DFT results

Task: estimate the DSH result for ordered SrZr0.5Ti0.5O3 (space group C2/m).
Answer: computed direct gap E_g,dir 5.428 eV

Q: What does DFT-PBEsol give for Ti2InSi (space group P4/mmm) (in the Ti2InGa lattice)?
A: The C13 is 61.33 GPa, the C33 is 190.0 GPa, the C44 is 66.58 GPa, the Hill-averaged Poisson ratio is 0.334, the longitudinal wave velocity of the polycrystalline aggregate is 5.169 km s⁻¹ and the v_t (polycrystal) is 2.580 km s⁻¹.

Task: estimate the DFT-HSE06 result for CsMnSb (space group P4/nmm).
Answer: computed direct gap E_g,dir 1.433 eV and largest atomic spin magnetic moment 4.309 Bohr magnetons
Measurements on CsMnSb (P4/nmm) find an ordered moment of 4.31 μB (powder, for Mn, 10 K, neutron diffraction).

Q: What does r2SCAN+SOC give for TaW2Ru (space group Fm-3m)?
A: The volume is 15.7 Å^3/atom.

Q: What does rev-vdW-DF2 give for W2B (space group I4/mcm) (under +5.4% shear between [001] and [100])?
A: The computed band gap is 0.00 eV.
In experiments on unstrained W2B (I4/mcm), the band gap is 0 eV (a metal, no gap).

Q: What does DFT-r2SCAN give for ZrTa2SiC4 (space group R3m)?
A: The computed band gap is 0.00 eV.

Task: estimate the WC result for Y3PdCd2 (space group P4/mmm).
Answer: average DOS within approximately ±0.2 eV of the Fermi level 0.794 states/eV per atom

Q: What does GAM give for Sn4CdSe2Te3 (space group R3m) (remark: doubtful: it relaxed to a cell whose proportions differ from the given one's by over 8%)?
A: The effective mass of electrons is 0.28 m₀.

Q: What does r2SCAN+rVV10+SOC give for CsAuF6 (space group R-3) (remark: doubtful: this method may have relaxed the cell to another structure than the given one)?
A: The volume is 17.7 Å^3/atom.

Q: What does DFT-HSE06 give for Na2CdGeSe3Te (space group Cm)?
A: The computed direct gap E_g,dir is 1.712 eV.

Task: estimate the TASK result for ScGaBr6 (space group Fm-3m).
Answer: effective mass of electrons 0.44 m₀

Q: What does CAM-B3LYP give for stannite Cu2CdGeTe4 (under +3% shear between [110] and [001])?
A: The computed band gap is 2.85 eV.